PBEsol gives Be3CdZn2S6 in P3m1 a mean atomic volume of 17.4 A^3/atom.
rVV10 gives SnO in Pca21 (at 2 GPa) a mean atomic volume of 18.5 A^3/atom. Experimentally, SnO (P4/nmm) at ambient pressure has a volume of 17.48 Å³/atom (diffraction).
PBEsol predicts that ordered Ba₀.₅Sr₀.₅SnN₂ in I4̄ has a mean atomic volume of 17.5 A^3/atom.
r²SCAN gives AlSc₂N₃ in Immm (+2.4% strain applied along the [010] axis) a mean atomic volume of 10.6 A^3/atom.
PBEsol+D3(BJ) predicts that MgBa₂O₃ in P3̄m1 has a mean atomic volume of 16.4 A^3/atom.
PBEsol gives Ga₄CdP₄Te in R3m a mean atomic volume of 22.3 A^3/atom.
HSE06 gives Mn₈CN in Fm3̄m a mean atomic volume of 14.1 A^3/atom.
PET-OMAD-S (machine-learned potential) gives Ga₄SiO₈ in C2/m (ε_biax = +4.5% in the (001) plane) a mean atomic volume of 11.2 A^3/atom.
MS-B86bl predicts that AlCu₂Ag in P4/mmm has a mean atomic volume of 13.6 A^3/atom.
HSE06 gives VRuCo2 in P4/mmm a mean atomic volume of 11.3 A^3/atom.
PBEsol predicts that Rb2BiSbO4 in C2 (-1.5% uniaxial strain along [100]) has a mean atomic volume of 20.7 A^3/atom.
MACE-MPA-0 (machine-learned potential) gives α-PtTi (ε_biax = +2% in the (001) plane) a mean atomic volume of 16.0 A^3/atom. In the lab, unstrained PtTi (Pm-3m) shows a volume of 16.26 Å³/atom (diffraction).
PBEsol predicts that GaBP₂ in P3m1 (+2% strain applied along the [11̄00] axis) has a mean atomic volume of 15.8 A^3/atom.
HSE06 gives Ra₂AsI in R3̄m a mean atomic volume of 46.0 A^3/atom.
r²SCAN predicts that Ga₂AuSc₃ in P4/mmm has a mean atomic volume of 19.0 A^3/atom.
LDA predicts that Bi₂S₂Te in I4/mmm has a mean atomic volume of 26.2 A^3/atom.
PBEsol predicts that Sn4Se3Te in R-3m (-0.75% biaxial strain in the (0001) plane) has a mean atomic volume of 27.2 A^3/atom.
PET-OMat-S (machine-learned potential) gives BeCsBrCl₂ in Cc (-1.2% strain applied along the [100] axis) a mean atomic volume of 34.3 A^3/atom.
rev-vdW-DF2 predicts that SrH₂S₂ in P3̄m1 has a mean atomic volume of 21.9 A^3/atom.
SCAN gives NbV2Pd3 in P4/mmm a mean atomic volume of 14.4 A^3/atom.
PBEsol predicts that Cu₂AgNi₂Pd in Cmmm has a mean atomic volume of 14.6 A^3/atom.
PET-OMat-S (machine-learned potential) predicts that HfZnLaAs₃ in P2₁/m has a mean atomic volume of 23.1 A^3/atom.
PBEsol gives ordered CdS₀.₂Se₀.₆Te₀.₂ in R3m (-1.2% strain applied along the [112̄0] axis) a mean atomic volume of 28.4 A^3/atom.
PET-MAD-S 1.6 (machine-learned potential) predicts that BaCaAu2Bi2 in P-3m1 has a mean atomic volume of 29.9 A^3/atom.